Calculated properties

At the DFT-r2SCAN level, In2TeO6 [P312] shows a r2SCAN Boltzmann-transport lattice thermal conductivity κl along the best-conducting direction at 300 K of 11.22 W m-1 K-1.
According to HSE06, on the structure from r²SCAN+U, Be3FeO4 [P-43m, No. 215] has a high-frequency dielectric constant ε∞ of 3.46.
At the DFT-HSE06 level, delafossite AgScO2 [R-3m, No. 166] shows a calculated band gap of 3.53 eV. When AgScO2 (R-3m) is measured, the optical gap is 3.8 eV (powder, diffuse reflectance).
At the DFT-HSE06 level, Mg7Ge2Bi2 [P-4m2, No. 115] shows a calculated minimum direct band gap of 0.82 eV and a theoretical density of 4.29 g/cm^3.
According to DFT-r2SCAN, As2S3 [C2, No. 5] has an optical dielectric constant calculated with r2SCAN of 6.69. Experiment gives As2S3 (P21/c) an electronic permittivity of 7.5.
At the DFT-r2SCAN level, Ti2CN [R-3m, No. 166] (spin-orbit: if heavy) shows a r2SCAN resistivity of a square wire of width 8 nm at 300 K, including any spin-orbit correction of 24.1 uOhm cm.
At the DFT-HSE06 level, AlSiCN [Pmn2_1, No. 31] shows a ΔEf of -0.84 eV/atom.
At the DFT-r2SCAN level, Sr3Al2Si3O12 (100) [Ia-3d, No. 230] (remark: may be polar) shows a specific surface energy of 1.92 J m-2.
At the DFT-HSE06 level, BaMgPdPtO6 [P-31m, No. 162] shows a calculated band gap of 3.06 eV.
According to r²SCAN+rVV10, ordered Mg0.25Hg0.75Se [P-43m, No. 215] has a magnetization M of 0.00 μB per atom.
According to r²SCAN+rVV10, Mg8CuAg7Sb8 [C2] has a calculated band gap of 0.16 eV.
At the DFT-HSE06 level, LiCdTiNbO6 [Pc, No. 7] shows a static dielectric constant κ of 105.1.